DFT (r2SCAN) gives CsRbAg6Se4 (space group Cm) a length of lattice vector a of 16.69 Å, a cell length b of 4.413 Å, a c-axis length of 9.145 Å, a calculated density of 6.320 g/cc, a mean NN distance of 2.790 Å and an angle β between the conventional lattice vectors a and c of 112.8 °.

r2SCAN+rVV10 gives Re2Se5Sn2Te3 (space group P3m1) a length of lattice vector a of 3.630 Å, a c-axis length of 26.49 Å, a calculated density of 7.623 g/cc, a mean NN distance of 2.707 Å, a minimum first-shell coordination distance d_min of Se of 2.562 Å and a distance from selenium to the furthest atom in its first coordination sphere of 2.732 Å.

r2SCAN+D3(BJ) predicts that Hf2SnSSe5 (space group Cm) has a length of lattice vector a of 6.529 Å, a cell length b of 11.24 Å, a c-axis length of 6.226 Å, a calculated density of 6.562 g/cc, a mean NN distance of 2.617 Å and an angle β between the conventional lattice vectors a and c of 90.42 °.

DFT (r2SCAN) predicts that GeHfSiTi (space group P21/m) (biaxial ε∥ = +1.6%, (001) plane) has a length of lattice vector a of 5.262 Å, a cell length b of 3.753 Å, a c-axis length of 7.267 Å, a calculated density of 8.113 g/cc, a mean NN distance of 2.591 Å and a minimum first-shell coordination distance d_min of Si of 2.427 Å.

r2SCAN+D3(BJ) gives C8H4Cl2N2 (space group C2/c) (remark: doubtful: two programs disagree under rVV10) a length of lattice vector a of 3.803 Å. When C8H4Cl2N2 (C2/c) is measured, a = 3.828, b = 18.905, c = 10.887 Å (120 K, X-ray diffraction, on the paper's own axes).

DFT (PBEsol) gives LaCoGe3 (space group I4mm) a length of lattice vector a of 4.303 Å, a c-axis length of 9.777 Å, a calculated density of 7.626 g/cc and a mean NN distance of 2.468 Å. In experiments on it, a = 4.351, c = 9.872 Å (tetragonal BaNiSn3 type, 300 K, powder X-ray diffraction).

DFT (PBEsol) predicts that CsFeSb (space group P4/nmm) has a length of lattice vector a of 4.168 Å, a c-axis length of 12.60 Å, a calculated density of 4.710 g/cc, a mean NN distance of 2.919 Å, a minimum first-shell coordination distance d_min of Cs of 3.665 Å and a distance from cesium to the furthest atom in its first coordination sphere of 3.665 Å.

DFT (r2SCAN) predicts that In3AlN3P (space group P3m1) has a length of lattice vector a of 3.561 Å, a c-axis length of 11.93 Å, a calculated density of 5.630 g/cc and a mean NN distance of 2.119 Å.

DFT (r2SCAN) predicts that Cu3Ni4 (space group I4/mmm) (biaxial ε∥ = +0.75%, (001) plane) has a length of lattice vector a of 2.501 Å, a c-axis length of 24.49 Å, a calculated density of 9.226 g/cc, a mean NN distance of 2.455 Å, a minimum first-shell coordination distance d_min of Cu of 2.501 Å and a distance from copper to the furthest atom in its first coordination sphere of 2.532 Å.

DFT (r2SCAN) predicts that Al8Ta2W (space group C2/m) has a length of lattice vector a of 9.290 Å, a cell length b of 3.781 Å, a c-axis length of 9.927 Å, a calculated density of 7.420 g/cc, a mean NN distance of 2.684 Å and an angle β between the conventional lattice vectors a and c of 102.1 °.

hybrid DFT (HSE06) gives AgAlO8Se2 (space group C2/m) (at p = 2 GPa) a length of lattice vector a of 8.067 Å, a cell length b of 5.296 Å, a c-axis length of 7.213 Å, a calculated density of 4.540 g/cc, a mean NN distance of 1.718 Å and a minimum first-shell coordination distance d_min of Ag of 2.468 Å.

DFT (r2SCAN) predicts that BIr (space group Cmcm) has a length of lattice vector a of 3.990 Å, a cell length b of 5.853 Å, a c-axis length of 3.935 Å, a calculated density of 14.68 g/cc, a mean NN distance of 2.102 Å and a minimum first-shell coordination distance d_min of B of 2.102 Å.

DFT (r2SCAN) predicts that AuCuPd6 (space group P4/mmm) has a length of lattice vector a of 3.905 Å, a c-axis length of 7.781 Å, a calculated density of 12.58 g/cc, a mean NN distance of 2.715 Å, a minimum first-shell coordination distance d_min of Cu of 2.699 Å and a distance from copper to the furthest atom in its first coordination sphere of 2.761 Å.

r2SCAN+rVV10 predicts that SSnTe (space group Aem2) has a length of lattice vector a of 12.82 Å, a cell length b of 3.924 Å, a c-axis length of 6.659 Å, a calculated density of 5.519 g/cc and a mean NN distance of 2.728 Å.

r2SCAN+rVV10 gives HfPtS6Sn (space group P-31c) a length of lattice vector a of 6.204 Å, a c-axis length of 11.92 Å, a calculated density of 5.725 g/cc and a mean NN distance of 2.442 Å.

DFT (r2SCAN) predicts that NiPV6 (space group Pm-3) has a length of lattice vector a of 4.632 Å, a calculated density of 6.607 g/cc and a mean NN distance of 2.380 Å.

DFT (r2SCAN) gives AuMgP (space group P63/mmc) a length of lattice vector a of 4.167 Å, a c-axis length of 7.252 Å, a calculated density of 7.681 g/cc and a mean NN distance of 2.608 Å.

HSE06+D3 gives CS2 (space group P42/mnm) a length of lattice vector a of 5.433 Å, a c-axis length of 6.283 Å, a calculated density of 1.363 g/cc, a mean NN distance of 1.541 Å, a minimum first-shell coordination distance d_min of C of 1.541 Å and a distance from carbon to the furthest atom in its first coordination sphere of 1.541 Å. As measured, CS2 (Cmce) has a density of 1.554 g/cm³.

hybrid DFT (HSE06) gives Al2Be8CoIr (space group P-4m2) a length of lattice vector a of 4.246 Å, a c-axis length of 12.00 Å, a calculated density of 5.789 g/cc, a mean NN distance of 2.223 Å, a minimum first-shell coordination distance d_min of Ir of 2.487 Å and a distance from iridium to the furthest atom in its first coordination sphere of 2.633 Å.

HSE06+D3 predicts that CH4N2Se (space group P-421m) (biaxial ε∥ = +3%, (001) plane) has a length of lattice vector a of 6.431 Å, a c-axis length of 5.730 Å, a calculated density of 1.724 g/cc, a mean NN distance of 1.159 Å, a minimum first-shell coordination distance d_min of Se of 1.861 Å and a distance from selenium to the furthest atom in its first coordination sphere of 1.861 Å.

DFT (r2SCAN) predicts that Rh8Ru (space group I4/mmm) (biaxial ε∥ = +1%, (001) plane) has a length of lattice vector a of 8.150 Å, a c-axis length of 3.767 Å, a calculated density of 12.27 g/cc, a mean NN distance of 2.673 Å, a minimum first-shell coordination distance d_min of Rh of 2.665 Å and a distance from rhodium to the furthest atom in its first coordination sphere of 2.748 Å.

DFT (PBEsol) gives full-Heusler Co2MnSi (biaxial ε∥ = -2%, (111) plane) a length of lattice vector a of 5.511 Å, a calculated density of 7.978 g/cc, a mean NN distance of 2.367 Å, a minimum first-shell coordination distance d_min of Mn of 2.372 Å, a distance from manganese to the furthest atom in its first coordination sphere of 2.430 Å and a lattice strain perpendicular to the (111) planes of 1.341 %. Experimentally, unstrained Co2MnSi (Fm-3m) has a = 5.645 Å.

hybrid DFT (HSE06) predicts that In4AsPSb2 (space group I-4) has a length of lattice vector a of 6.279 Å, a c-axis length of 12.50 Å, a calculated density of 5.450 g/cc, a mean NN distance of 2.650 Å, a minimum first-shell coordination distance d_min of P of 2.581 Å and a distance from phosphorus to the furthest atom in its first coordination sphere of 2.581 Å.

DFT (r2SCAN) predicts that Al3FeRh2 (space group P4/mmm) has a length of lattice vector a of 2.930 Å, a c-axis length of 8.807 Å, a calculated density of 7.524 g/cc and a mean NN distance of 2.512 Å.

hybrid DFT (HSE06) gives BiO2SeY (space group Cmcm) (biaxial ε∥ = -1.2%, (100) plane) a length of lattice vector a of 5.476 Å, a cell length b of 11.93 Å, a c-axis length of 5.370 Å, a calculated density of 7.741 g/cc, a mean NN distance of 2.445 Å and a minimum first-shell coordination distance d_min of O of 2.249 Å.

HSE06+D3 predicts that α-F2Kr (at p = 1 GPa) has a length of lattice vector a of 4.116 Å, a c-axis length of 6.500 Å, a calculated density of 3.673 g/cc, a mean NN distance of 1.876 Å, a minimum first-shell coordination distance d_min of F of 1.876 Å and a distance from fluorine to the furthest atom in its first coordination sphere of 1.876 Å. As measured, F2Kr (I4/mmm) at ambient pressure has a = 4.179, c = 6.489 Å (single crystal, 148 K, single-crystal X-ray diffraction). As measured, F2Kr (solid) at ambient pressure has a density of 3.24 g/cm³.

DFT (r2SCAN) predicts that Co7IrTi8 (space group I4/mmm) (at p = 4 GPa) has a length of lattice vector a of 8.435 Å, a c-axis length of 5.973 Å, a calculated density of 7.720 g/cc, a mean NN distance of 2.562 Å, a minimum first-shell coordination distance d_min of Ti of 2.549 Å and a distance from titanium to the furthest atom in its first coordination sphere of 3.032 Å.

DFT (PBEsol) gives CuBiO2 (space group P21/m) (-1.5% biaxial strain in the (001) plane) a length of lattice vector a of 5.943 Å, a cell length b of 3.531 Å, a c-axis length of 6.612 Å, a calculated density of 8.046 g/cc, a mean NN distance of 1.909 Å and a minimum first-shell coordination distance d_min of Bi of 2.189 Å.

DFT (r2SCAN) predicts that AsCu3Se4 (space group P-43m) has a length of lattice vector a of 5.559 Å, a calculated density of 5.621 g/cc and a mean NN distance of 2.395 Å. In experiments on AsCu3Se4 (I-42m), the density is 5.61 g/cm³.

r2SCAN+rVV10 predicts that C4F4N4SSe3Sn4 (space group Pm) (biaxial ε∥ = -0.75%, (001) plane) has a length of lattice vector a of 7.624 Å, a cell length b of 4.269 Å, a c-axis length of 12.33 Å, a calculated density of 3.824 g/cc, a mean NN distance of 1.710 Å and a minimum first-shell coordination distance d_min of F of 2.219 Å.

hybrid DFT (HSE06) gives HfN8Si5 (space group I-4) (biaxial ε∥ = +1%, (001) plane) a length of lattice vector a of 6.714 Å, a c-axis length of 6.487 Å, a calculated density of 4.894 g/cc, a mean NN distance of 1.755 Å, a minimum first-shell coordination distance d_min of N of 1.705 Å and a distance from nitrogen to the furthest atom in its first coordination sphere of 1.816 Å.

r2SCAN+rVV10 gives Hf3S4Te4V (space group P3m1) a length of lattice vector a of 3.723 Å, a c-axis length of 25.73 Å, a calculated density of 6.587 g/cc, a minimum first-shell coordination distance d_min of Hf of 2.522 Å and a distance from hafnium to the furthest atom in its first coordination sphere of 2.566 Å.